First-principles data

GGA-PBE gives HoIr (#221) (remark: 4f moments left out) a total magnetic moment per atom of 0.00 μB per atom.

BEEF-vdW gives FeNbSb (#216) a B_0 of 161 GPa.

GGA-PBE predicts that monazite-type LaO₄V has a heat of formation of -3.02 eV per atom.

vdW-DF2 gives orthorhombic C₃Fe₇ (#62) a total magnetic moment per atom of 1.24 μB per atom.

As measured, GeIr (Pnma) has a formation enthalpy of -66.21 kJ/mol, or -0.3431 eV/atom (direct synthesis calorimetry). MACE-MPA-0 (a learned potential that was trained on PBE), at its own relaxed structure and not DFT's predicts that GeIr (#62) has a heat of formation of -0.33 eV per atom.

r²SCAN gives Na₂S₆Sn₂Zn (#43) a heat of formation of -0.86 eV per atom.

r²SCAN gives YPtSb (F-43m) a cohesive energy E_coh of 5.47 eV per atom.

r2SCAN+D4 predicts that chalcopyrite As₂CdGe has a mean atomic volume of 25.0 Å3/atom.

LDA gives CsCuS6 (P-1) an a of 6.813 Å, a b of 10.468 Å, a cell parameter along the c axis of 10.855 Å, a lattice angle α of 74.43 °, a ∠(a, c) of 88.12 ° and a unit-cell parameter γ of 78.58 °.

Experiment gives OSr (Fm-3m) a volume of 17.18 Å³/atom (diffraction). LAK predicts that rock salt OSr (#225) has a mean atomic volume of 17.7 Å3/atom.

r2SCANh predicts that As₂BaMn₂ (#139) has a computed minimum direct energy gap of 1.44 eV.

LAK predicts that Si₂Zr (#63) has a second-order elastic constant C33 of 299 GPa, a second-order elastic constant C44 of 108 GPa and a second-order elastic constant C66 of 114 GPa.

When IrV (Cmmm) is measured, the volume is 13.67 Å³/atom (diffraction). BLYP predicts that orthorhombic IrV has a mean atomic volume of 14.4 Å3/atom.

Experiment gives S2Sn (P-3m1) a bulk modulus of 27.9 GPa. rev-vdW-DF2 gives 2H-S₂Sn (#164) a B_0 of 34 GPa.

HSE gives GeIn₂Li₂S₆ (#9) a heat of formation of -0.87 eV per atom.

rev-vdW-DF2 gives L12 Ni₃Si a second-order elastic constant C33 of 320 GPa, a second-order elastic constant C44 of 132 GPa and a second-order elastic constant C66 of 132 GPa.